Calculated properties

* Si (space group Ia-3), +2% biaxial strain parallel to (001): RPBE volume 19 Å³/atom [lab value: unstrained Si (Ia-3): volume = 18.26 Å³/atom (diffraction)]
* In3Sb (space group Pmm2): GGA-PBEsol volume 26 Å³/atom